Calculated properties

At the GGA-PBEsol level, Mn3Fe3SnGe [No. 187] (under an applied pressure of 2.5 GPa) shows a volume strain ε_V of -1.364 %.
At the SCAN level, W2Mo2Ge3Si5 [Pm] shows a volume per atom of 13.9 A^3/atom.
At the optB88-vdW level, TiSi5C6 [No. 156] shows a calculated bandgap of 1.14 eV.
At the PET-OMAD-S (machine-learned potential) level, TiAs (titanium arsenide) [No. 225] shows a G_VRH of 64.83 GPa, a Young's modulus E in the Hill approximation of 165.0 GPa, a single-crystal elastic constant C11 of 281.6 GPa, a single-crystal elastic constant C12 of 40.74 GPa, a single-crystal elastic constant C44 of 41.70 GPa and a VRH Poisson's ratio of 0.273.
According to GGA-PBEsol, Th2Pd [No. 140] has a lowest zone-center optical phonon frequency (negative if imaginary) of 62.82 cm-1.
According to r2SCAN+rVV10, PbTeO3 (lead tellurite) [No. 11] (-2% [010] uniaxial strain) has a hole effective mass (harmonic mean over directions) of 1.597 m0, a strain energy of 1.626 meV atom⁻¹ and a σ (uniaxial, tension positive) of -1.479 GPa.
According to PET-OMAD-S (machine-learned potential), fluorite-type mercuric fluoride has a volume per atom of 14.1 A^3/atom. In the lab, it shows a volume of 14.17 Å³/atom (diffraction).
According to GGA-PBEsol, PbSrHfTiO6 [F-43m] has a heat of formation of -2.87 eV per atom.
According to PET-OMat-S (machine-learned potential), ScMg2Se3F [P-6m2] has a G_VRH of 36.49 GPa, a Young's modulus E in the Hill approximation of 93.91 GPa, a single-crystal elastic constant C11 of 121.6 GPa, a single-crystal elastic constant C12 of 65.70 GPa, a single-crystal elastic constant C13 of 37.84 GPa and a single-crystal elastic constant C33 of 135.6 GPa.
At the GGA-PBEsol level, TiMoAlC [No. 187] shows a heat of formation of -0.55 eV per atom.
At the r²SCAN level, MnCo [No. 187] shows a volume per atom of 10.1 A^3/atom.
At the GGA-PBE level, Ti3V5C4 [No. 156] shows an electronic DOS in a window of about ±0.4 eV centered on the Fermi energy of 0.817 states/eV per atom, a spin polarisation in the vicinity of the Fermi level of 1.19 % and a maximum site-projected spin moment of 0.730 Bohr magnetons.